First-principles data

zinc-blende HgSe (space group F-43m) / BLYP / V/N: 33.0 Å^3/atom [measured: volume 28.07 Å³/atom (diffraction)]
zircon-type CrO4Y / HSEsol / V/N: 12.8 Å^3/atom [measured: volume 13.17 Å³/atom (diffraction)]
α-MnS (space group Fm-3m) / revTPSS / V/N: 16.8 Å^3/atom [measured: volume 17.82 Å³/atom (diffraction)]
Pb4Ga4GeS12 (space group P-421c) / RPBE / V/N: 27.5 Å^3/atom [measured: volume 23.43 Å³/atom (293 K, diffraction)]
layered LiO2V (space group R-3m) / revPBE / V/N: 9.1 Å^3/atom
Nb5Ge3 (space group I4/mcm) / PET-OMATPES (a learned potential that was trained on r²SCAN), at its own relaxed structure and not DFT's / V/N: 16.8 Å^3/atom
cerium ruthenium phosphide CeRu4P12 (space group Im-3) / vdW-DF2 / V/N: 17.0 Å^3/atom
hexagonal FeGe (space group P6/mmm) / vdW-DF3-opt2 / V/N: 14.1 Å^3/atom [measured: FeGe (P213): volume 12.89 Å³/atom (diffraction)]
molybdenum sulfide Mo2S3 (space group P21/m) / DFT (LDA) / V/N: 15.6 Å^3/atom [measured: volume 16.48 Å³/atom (diffraction)]
Co2MnGe (space group Fm-3m) / vdW-DF-cx / V/N: 11.4 Å^3/atom
α-Cd3P2 (space group P42/nmc) / r²SCANh / V/N: 23.7 Å^3/atom [measured: Cd3P2 (Pn-3m): volume 22.25 Å³/atom (diffraction)]
rubidium silver vanadium sulfide Rb2AgVS4 (space group Fddd) / DFT-r2SCAN / V/N: 28.8 Å^3/atom [measured: volume 28.16 Å³/atom (diffraction)]
YAP (AlO3Y) / optB86b-vdW / V/N: 10.3 Å^3/atom [measured: AlO3Y (P63/mmc): volume 12.34 Å³/atom (diffraction)]
C2SiTi3 (space group P63/mmc) / DFT-HSE06 / V/N: 11.8 Å^3/atom [measured: volume 11.96 Å³/atom (diffraction)]
monoclinic C2Th / r²SCAN+D4 / V/N: 15.5 Å^3/atom [measured: volume 14.69 Å³/atom (diffraction)]
BO2Rb (space group R-3c) / optB88-vdW / V/N: 15.9 Å^3/atom [measured: volume 16.12 Å³/atom (293 K, diffraction)]